Calculated properties

Formula; Space group; Case; observed; Theory; Remark; Result
rhombohedral Mg2AlB5; R-3m; -; -; r2SCAN meta-GGA; -; net moment 0.00 μB/atom
monoclinic Ni3In2Si2; P2_1/m; -; -; r2SCAN meta-GGA; -; volume 15.1 Å³/atom
hexagonal V3MoN5; P6_3mc; -; -; r2SCAN meta-GGA; -; bulk modulus 347 GPa
orthorhombic Mn4AlB5; Pmmm; -; -; r2SCAN meta-GGA; -; bulk modulus 162 GPa
Ba8Sr7Ca8EuMo8O48; P1; -; -; HSEsol; the magnetic order is undecided; net moment 0.09 μB/atom
monoclinic CuTh2Nb3O12; C2/c; -; -; HSE06 hybrid DFT; -; computed band gap 2.67 eV
HfSiS4; C2/m; -; -; HSE06 hybrid DFT; -; computed band gap 2.26 eV
tetragonal CaPt; P4/mmm; -; -; r2SCAN meta-GGA; -; volume 20.7 Å³/atom
orthorhombic KGaF4; Pnma; -; volume 14.56 Å³/atom (diffraction); r2SCAN meta-GGA; -; volume 14.5 Å³/atom
CaMoO3; Pnma; (210) surface; -; r2SCAN meta-GGA; perhaps lowered by a distortion; surface energy 1.44 J/m2
orthorhombic FeTeSe; P2_12_12_1; -; -; r2SCAN meta-GGA; -; "largest atomic moment 3.19 μB; magnetisation 0.00 T; size of the spin polarisation at Fermi level 0.00 %; lead of parallel spins over the best other order -32 meV per magnetic atom"
hexagonal ScB3O6; P6_3/m; -; -; r2SCAN meta-GGA; -; "mean surface energy of the equilibrium shape 0.62 J/m²; share of the equilibrium shape on its main form of face 62 %; flatness of the equilibrium shape 1.63; elongation of the equilibrium shape 1; sphericity of the equilibrium shape 0.89; formation energy of a 5 nm particle -2.782 eV per atom"